Simulation summary

formula & space group & case & expt. & theory & remark & result \\
\hline
B2 AlRu & Pm-3m & - & - & PBE & - & mean density of states in a window of roughly ±0.2 eV centred on EF 0.769 states/eV per atom; average Fermi velocity 5.702 10⁵ m/s \\
GeSiC & C2/m & - & - & PBE & - & mean density of states in a window of roughly ±0.2 eV centred on EF 0.066 states/eV per atom \\
TiCrN2 & P4/mmm & (110) face, 6.2 Å thin film & - & PBEsol & - & work function Φ 3.5 eV \\
Ge3STe2 & Cm & - & - & HSE06@PBE & - & calculated maximum gap around the Fermi energy 0.744 eV; calculated highest occupied to lowest unoccupied eigenvalue gap 0.744 eV \\
Sn2S3Se & Ima2 & neutral Se interstitial, 24-atom cell, from the pure elements & - & PBEsol & doubtful: it includes the strain energy of another functional's geometry & ΔEf 1.1 eV \\
GeSi9 & Cm & P substituting for Si (site 1 of 5), 1 in 27 & - & SevenNet-0 (machine-learned potential) & - & energy of substitution -0.3 eV \\
InAlO3 & R32 & - & - & MACE-MPA-0 (machine-learned potential) & - & elastic tensor component C44 79.93 GPa; highest Gamma-point phonon wavenumber of the calculated cell 654.4 cm-1; Voigt-Reuss-Hill Poisson ratio ν_VRH 0.299; vL (polycrystal) 7.198 km/s; transverse elastic wave velocity in the polycrystal 3.855 km/s; Debye temperature ΘD from the average sound velocity 579.1 K \\
gallium monoselenide (GaSe) & P63/mmc & (11-20) face, 13.4 Å thin film & GaSe (P-6m2): work function = 5.2 eV (ultraviolet photoemission in ultrahigh vacuum) & PBE & - & work function Φ 4.8 eV \\
macedonite (lead(II) titanate) & - & neutral O-site vacancy (V_O) (1-fold site), 30-atom supercell, elemental reference states & - & LDA & doubtful: it includes the strain energy of another functional's geometry & ΔEf 5.6 eV \\
In2GaAl3N6 & Cm & Hg substitutional on Al (Hg_Al) (site 3 of 3), 16.7% Hg doping & - & PBEsol & doubtful & net μ_spin per cell 0.097 Bohr magnetons; largest atomic spin magnetic moment 0.020 Bohr magnetons \\
Ga4PAs2Sb & P3m1 & neutral Ga-site vacancy (V_Ga) (next to 1 As and 3 Sb), 32-atom supercell, elemental reference states & - & PBE & - & ΔEf 1.4 eV \\
Ti2MoWC2N2 & Pm & - & - & HSE06 & - & net spin moment 0.2 μB per atom \\
Zn2SeS & P-4m2 & neutral S antisite on the Se site (S_Se), 32-atom supercell, elemental reference states & - & PET-MAD-S 1.6 (machine-learned potential) & - & ΔEf -0.3 eV \\
rock-salt hafnium(III) nitride & Fm-3m & Sn substitutional on Hf (Sn_Hf), 1 of 27 replaced & - & PBEsol & doubtful & energy of substitution 6.4 eV \\
AgHf2N3 & R-3m & (11-20) face, 9.8 Å thin film & - & PBEsol & - & electron affinity 2.7 eV \\
C & Fmmm & sheet, 5 layers & C (graphene): work function = 4.56 eV (monolayer, one layer, transferred onto Al2O3/Al foil, KPFM) & r2SCAN+rVV10 & - & work function Φ 4.3 eV \\
W2Mo3Si3 & C2/c & Al substitutional on Si (Al_Si) (next to 4 Mo, 2 Si and 4 W), 1 of 12 replaced & - & PBEsol & - & mean density of states in a window of roughly ±0.4 eV centred on EF 0.577 states/eV per atom \\
TiAlGa2O6 & R3 & - & - & optB88-vdW & doubtful: it includes the strain energy of another functional's geometry & formation energy -2.7 eV per atom \\
AuCu3-type ScIn3 & - & (111) face, 7.7 Å thin film & - & PBEsol & doubtful & mean density of states in a window of roughly ±0.2 eV centred on EF 0.670 states/eV per atom \\
4H-carborundum & - & neutral C antisite on the Si site (C_Si) (site 2 of 2), (0001) biaxial strain ε = -0.75%, 32-atom cell, C-rich limit & - & MACE-MPA-0+D3(BJ) (machine-learned potential) & - & ΔEf 3.5 eV \\
Ga4Se3S & P3m1 & - & - & PBE0 & - & calculated maximum gap around the Fermi energy 2.537 eV; calculated highest occupied to lowest unoccupied eigenvalue gap 2.537 eV \\
V2CSi & R-3m & - & - & PET-OMAD-S (machine-learned potential) & - & volume per atom 11 Å³ per atom \\
TaWS4 & P-6m2 & vanadium substitutional on Ta, 1 of 4 replaced & - & PBE+D3(BJ) & - & mean density of states in a window of roughly ±0.4 eV centred on EF 0.316 states/eV per atom; spin polarization near the Fermi level -6.86 %; net μ_spin per cell 1.483 Bohr magnetons; largest atomic spin magnetic moment 0.827 Bohr magnetons \\
B1 cadmium(II) selenide & - & (110) face, 8.0 Å thin film & - & r2SCAN & - & E_surf 0.5 J/m^2 \\
2H-stannic sulfide & - & 2D sheet, 3-layer-thick film & SnS2 (P-3m1): ionisation energy = 6.44 eV (single crystal, 300 K, slight surface contamination, possible band bending, XPS) & HSE06 & - & VBM depth below vacuum 7.3 eV \\
TiNbSi4 & F222 & (110) surface, 6.2 Å film & - & PBEsol & - & average nearest-neighbor distance 2.445 angstrom; film thickness measured between the outermost atomic centers 5.559 angstrom; min. internuclear distance 2.376 angstrom \\
CdMgZn2Se4 & P-42m & - & - & WC & - & formation energy -0.7 eV per atom \\
TaVS4 & P-6m2 & Nb substitutional on Ta (Nb_Ta), 1 of 4 replaced & - & PBE+D3(BJ) & - & lattice constant a 3.234 angstrom; length of lattice vector c 11.76 angstrom; mean distance between the dopant and its 6 nearest neighbours 2.455 angstrom; ΔV_atom/V_atom -0.275 % \\
Ge2Se3S & P1 & - & - & optB88-vdW & doubtful: it includes the strain energy of another functional's geometry & alloy formation enthalpy from the Fdd2 parent compounds GeSe2 and GeS2 0.311 meV atom⁻¹ \\
WTi4C5 & R-3m & - & - & PBEsol & - & mean density of states in a window of roughly ±0.4 eV centred on EF 0.254 states/eV per atom \\
Ta2Nb3N5 & P-6m2 & neutral Nb-site vacancy (V_Nb) (site 2 of 2), 40-atom supercell & - & r2SCAN & - & mean density of states in a window of roughly ±0.4 eV centred on EF 0.192 states/eV per atom \\
WOS & Cmmm & (100) face, 13.8 Å thin film & - & PBEsol & - & E_surf 0.9 J/m^2 \\